First-principles data

W$_3$MoS$_8$ (tungsten molybdenum sulfide) [P$\bar{6}$m2]
functional: PBE0@PBE
calculated minimum direct band gap: 2.886 eV
lab value: Mo0.25W0.75S2 (alloy, P63/mmc): optical gap = 1.9 eV (1 layer, reflectance contrast at room temperature)

Ga2SeS, sheet
functional: GGA-PBE
calculated minimum direct band gap: 2.397 eV

cubic BaTiO$_3$ [Pm$\bar{3}$m]
functional: GW (G0W0@PBE)
calculated minimum direct band gap: 3.178 eV
lab value: band gap = 3.41 eV (thermal gap from high-temperature equilibrium conductivity (above 600 C), conductivity minimum vs PO2)

β-Si3N4 [P63/m]
functional: GGA-PBEsol
calculated minimum direct band gap: 4.394 eV
lab value: Si3N4 (cubic spinel, Fd-3m): band gap = 4.8 eV (powder, soft X-ray absorption and emission spectroscopy)

KZnLaH6 [P3m1]
functional: PBEsol+D3(BJ)
calculated minimum direct band gap: 1.518 eV

ZrSn3Se8 [P-3m1], +0.75% biaxial strain in the (0001) plane
functional: PBE0@PBE
calculated minimum direct band gap: 1.852 eV

Mo2S2SeTe [P3m1]
functional: PBE+D3(BJ)
calculated minimum direct band gap: 1.268 eV

CdZn$_2$Te$_3$ (cadmium zinc telluride) [P3m1]
functional: LDA
calculated minimum direct band gap: 0.905 eV

Y$_2$CdS$_4$ (yttrium cadmium sulfide) [Fd$\bar{3}$m], at a pressure of 1.5 GPa
functional: HSE06@PBE
calculated minimum direct band gap: 2.061 eV

TlI (thallium iodide) [Fm$\bar{3}$m]
functional: AM05
calculated minimum direct band gap: 2.085 eV
lab value: TlI (Cmcm): band gap = 2.8 eV

rhombohedral LaAlO$_3$ [R$\bar{3}$c]
functional: LDA
calculated minimum direct band gap: 3.958 eV
lab value: band gap = 5.6 eV (perovskite)

Na$_2$In$_2$GeS$_6$ [Cc]
functional: GLLB-SC
calculated minimum direct band gap: 4.018 eV
lab value: band gap = 3.17 eV (powder, 298 K, UV-vis diffuse reflectance)

arsenopyrite FeAsS, -4.5% isotropic strain within the (100) plane
functional: HSEsol
remark: doubtful
calculated minimum direct band gap: 1.679 eV
lab value: unstrained FeAsS (P21/c): band gap = 0.78 eV

Sb$_2$Se$_3$ [C2/m]
functional: HSE06
remark: doubtful: the step to a band edge, which was taken from another method's bands, may not hold here
calculated minimum direct band gap: 0.548 eV
lab value: Sb2Se3 (orthorhombic, Pnma): smallest direct gap = 1.17 eV (298 K)

zinc-blende CdTe [F-43m], +2% biaxial strain in the (111) plane
functional: r²SCAN
calculated minimum direct band gap: 0.971 eV
lab value: unstrained CdTe (sphalerite, F-43m): band gap = 1.5 eV (at Γ)

InGaN$_2$ (indium gallium nitride) [Cm], ε_[100] = +3%, uniaxial
functional: RPBE
calculated minimum direct band gap: 0.279 eV
lab value: In0.5Ga0.5N (alloy, wurtzite, P63mc): band gap = 1.75 eV (film, 295 K, optical absorption)